{"compound": "CaZn2N2", "space_group": "P-3m1", "method": "Meep, on r²SCAN with the gap of HSE06", "wire-grid polarisation extinction ratio for 193 nm light [dB]": 32.3, "transmission of the wire grid at 193 nm [%]": 27}
{"compound": "Ta2O3F3", "space_group": "C2/c", "method": "r²SCAN", "B_0 [GPa]": 163}
{"compound": "Ca3N2", "space_group": "Ia-3", "method": "r²SCAN", "magnetic moment [μB per atom]": 0.00}
{"compound": "Y4Zn3Ga", "space_group": "R-3m", "method": "r²SCAN, from the Fermi surface", "average Drude plasma frequency [eV]": 3.56}
{"compound": "AlB2-type YSi2", "method": "r²SCAN", "theoretical density [g/cc]": 4.20, "decomposition energy (negative if stable) [meV/atom]": 96, "crystal binding energy relative to isolated atoms [eV/atom]": 5.03, "density of states at the Fermi level [per eV per atom]": 0.61, "measured": "density = 4.265 g/cm³ (hexagonal, X-ray)"}
{"compound": "TaCu3Po4", "space_group": "P-43m", "system": "(100) surface plane", "method": "r²SCAN", "E_vac − E_VBM [eV]": 4.23}
{"compound": "BiSbSe4", "space_group": "Cm", "system": "temperature: 600, bands: hse06, carriers: electrons, doping: 19", "method": "AMSET without the carriers' screening of phonons (r²SCAN's bands fitted to HSE06's, with spin-orbit coupling)", "μ_n at 600 K from AMSET [cm² V⁻¹ s⁻¹]": 19, "second-best-axis μ_n at 600 K computed with AMSET [cm² V⁻¹ s⁻¹]": 13, "ratio of POP to total scattering rate for electrons in the pristine crystal at T = 600 K [%]": 93, "Fröhlich scattering rate for electrons in the pristine material at 600 K [per ps]": 168.0, "μ_n from AMSET at 600 K and 10¹⁹ electrons/cm³ [cm² V⁻¹ s⁻¹]": 19, "electrical conductivity σ calculated with AMSET for 10¹⁹ cm⁻³ electron doping at 600 K [S/cm]": 30}
{"compound": "K2SnTe5", "space_group": "I4/mcm", "method": "HSE", "calculated minimum direct energy gap [eV]": 1.13, "calculated fundamental gap including spin–orbit effects [eV]": 1.04}
{"compound": "rock-salt TlBr", "space_group": "Fm-3m", "method": "r²SCAN with independent particles and HSE06's gap, at 589 nm", "double refraction at 589 nm (if that is longer than the direct-gap wavelength)": 0.000, "refractive index at 589 nm (for photon energies below the direct gap)": 2.28}
{"compound": "La3Au3Bi4", "space_group": "I-43d", "method": "r²SCAN+rVV10", "theoretical density [g/cc]": 11.10, "decomposition energy (negative if stable) [meV/atom]": -78, "crystal binding energy relative to isolated atoms [eV/atom]": 4.38}
{"compound": "Sb2Te5", "space_group": "P-3m1", "method": "rev-vdW-DF2", "calculated band gap [eV]": 0.00}
{"compound": "SrGaSn", "space_group": "P6_3mc", "method": "DFT-LDA", "shear modulus [GPa]": 32, "Young's modulus [GPa]": 79}
{"compound": "MgZnO2", "space_group": "I41/amd", "system": "start: r²SCAN", "method": "G₀W₀@r²SCAN", "minimum over k of E_c(k) − E_v(k) in r2SCAN-based G0W0 [eV]": 5.62, "energy difference between the lowest direct and fundamental quasiparticle gaps (G₀W₀, r²SCAN starting point) [eV]": 1.16, "measured": "MgZnO2 (alloy, P63mc): band gap = 4.5 eV (film)"}
{"compound": "AgPdAuO4", "space_group": "Pmc21", "method": "HSE", "calculated band gap [eV]": 0.93}
{"compound": "CdBe5Se6", "space_group": "R3", "method": "PBEsol, with HSE06's band energies", "p-type weighted mobility μ_p(m_d*/m_0)^(3/2) [cm² V⁻¹ s⁻¹]": 66, "μ_h ⊥ c (tetragonal, trigonal or hexagonal) [cm² V⁻¹ s⁻¹]": 170}
{"compound": "SrNi3Sb3", "space_group": "R-3c", "method": "r²SCAN", "theoretical density [g/cc]": 7.04, "crystal binding energy relative to isolated atoms [eV/atom]": 3.67, "density of states at the Fermi level [per eV per atom]": 0.381}
{"compound": "NaBi2", "space_group": "Cmmm", "method": "r²SCAN+rVV10", "theoretical density [g/cc]": 8.40, "decomposition energy (negative if stable) [meV/atom]": 54, "crystal binding energy relative to isolated atoms [eV/atom]": 2.28, "density of states at the Fermi level [per eV per atom]": 0.36}
{"compound": "Mn3FeO4", "space_group": "I-42m", "system": "temperature: 300", "method": "PET-OMat, anharmonic (SCPH), on a structure that the potential relaxed and DFT didn't", "anharmonicity measure σ^A at room temperature without zero-point motion (SCPH, machine-learned potential)": 0.32}
{"compound": "CaY2O4", "space_group": "Fd-3m", "method": "DD-RSH-CAM with spin-orbit coupling", "calculated excess of the smallest direct bandgap over the fundamental bandgap at the DD-RSH-CAM level [eV]": 0.10}
{"compound": "Sr2AgSc2Ge2VO12", "space_group": "I41/acd", "method": "GGA-PBEsol", "calculated minimum direct energy gap [eV]": 2.26}
{"compound": "BO", "space_group": "I-42d", "method": "HSE", "calculated minimum direct energy gap [eV]": 4.85}
{"compound": "HfTa5C3", "space_group": "P31m", "method": "r²SCAN", "average volume per atom [Å3/atom]": 14.2}
{"compound": "MgNi2O4", "space_group": "P2/m", "method": "r²SCAN+U", "magnetic moment [μB per atom]": 0.00}
{"compound": "ZnAl3GeN5", "space_group": "P2_1", "method": "r²SCAN", "B_0 [GPa]": 202}
{"compound": "infinite-layer SrCuO2", "space_group": "P4/mmm", "method": "r²SCAN+U", "average volume per atom [Å3/atom]": 13.2}
{"compound": "Mg2VSbO6", "space_group": "R3", "system": "temperature: 300, grain: 50", "method": "Boltzmann equation in PET-OMat, on a structure that the potential relaxed and DFT didn't", "directionally averaged lattice contribution to the thermal conductivity at room temperature (MLFF + BTE) [W m⁻¹ K⁻¹]": 6.66, "largest principal value of the lattice thermal conductivity tensor at room temperature (machine learning interatomic potential, phonon BTE) [W m⁻¹ K⁻¹]": 6.82, "lattice thermal conductivity along the least conductive direction at room temperature (BTE, machine-learned potential) [W m⁻¹ K⁻¹]": 6.58, "κ_L anisotropy (max/min) at room temperature from the phonon BTE with an ML potential": 1.04, "mean lattice contribution to the thermal conductivity at room temperature with all elements monoisotopic (Boltzmann equation, machine-learnt potential) [W m⁻¹ K⁻¹]": 6.70, "mean relative phonon linewidth at room temperature (BTE, machine-learning potential) [%]": 1.76}
{"compound": "CdAlGe3Si3AsS", "space_group": "R3m", "method": "r²SCAN", "enthalpy of formation [eV/atom]": -0.26}
{"compound": "ZnPtO2", "space_group": "C2/m", "method": "HSE", "magnetic moment [μB per atom]": 0.00}
{"compound": "Be2PH", "space_group": "R-3m", "method": "r²SCAN", "theoretical density [g/cc]": 1.72, "decomposition energy (negative if stable) [meV/atom]": 112, "crystal binding energy relative to isolated atoms [eV/atom]": 3.46}
{"compound": "TlBa2BiAsF5", "space_group": "P3m1", "method": "HSE06 with spin-orbit coupling", "Rashba contribution to the spin texture at the valence band edge (HSE06) [%]": 100}
{"compound": "CaB2O4-I", "system": "temperature: 300", "method": "Boltzmann equation in the hybrid HSE06", "average κ_L at room temperature (HSE06, BTE) [W m⁻¹ K⁻¹]": 4.03, "κ_L along the lowest-κ_L direction (HSE06, 300 K) [W m⁻¹ K⁻¹]": 1.98, "ratio of the largest to the smallest principal lattice thermal conductivity at room temperature calculated with the HSE06 hybrid functional": 4, "average frequency-normalised phonon broadening at room temperature at the HSE06 level [%]": 3.8, "wave-like tunneling fraction of κ_L at room temperature from the Boltzmann transport equation with HSE06 [%]": 11.90}
{"compound": "Rb3KGa4O8", "space_group": "P21/c", "method": "HSE", "calculated band gap [eV]": 4.95}